First-principles data

Crystal & Space group & Case & Method & Remark & Volume [Å³/atom] & experiment \\
\hline
C9H11ClN2O & P-1 & - & PET-OMAD-S+D3(BJ) (machine-learned potential) & - & 9.5 & volume 10.41 Å³/atom (293 K, diffraction) \\
monoclinic C5 Fe1 O5 & C2/c, #15 & under an applied pressure of 2 GPa & r2SCAN+D3(BJ) & - & 13.3 & C5 Fe1 O5 (C2/c) at ambient pressure: volume 16.01 Å³/atom (diffraction) \\
trigonal Cd1 Hg2 Te3 & P-3m1, #164 & - & HISS & - & 27.8 & - \\
FeCuO3 & R-3 & - & PET-OMat-S (machine-learned potential) & - & 10.2 & - \\
tetragonal Al3 Co1 Cu8 Ti4 & P4/mmm, #123 & - & HSE06 & doubtful: the cell isn't fully relaxed & 13.7 & - \\
monoclinic Al1 La1 Pd1 & C2/m, #12 & - & HSE06 & - & 23.2 & - \\
trigonal Hg3 Mg3 Se5 Te1 & P3m1, #156 & - & TM & - & 28.5 & - \\
orthorhombic Ag2 Cl4 Cu1 Li1 & Amm2, #38 & - & LDA & - & 21.0 & - \\
monoclinic K1 Li1 O2 Zn1 & C2/m, #12 & +1.2% strain applied along the [001] axis & PBEsol & - & 12.7 & - \\
tetragonal C1 O2 & P4_2/mnm, #136 & - & SCAN+rVV10 & - & 12.9 & C1 O2 (Pa-3): volume 14.82 Å³/atom (150 K, diffraction) \\
TiPtGe2 & Pmc21 & -3% uniaxial strain along [010] & PBEsol & - & 16.3 & - \\
rhombohedral C4 Si1 & R3m, #160 & - & MEAM (force field) & - & 6.8 & - \\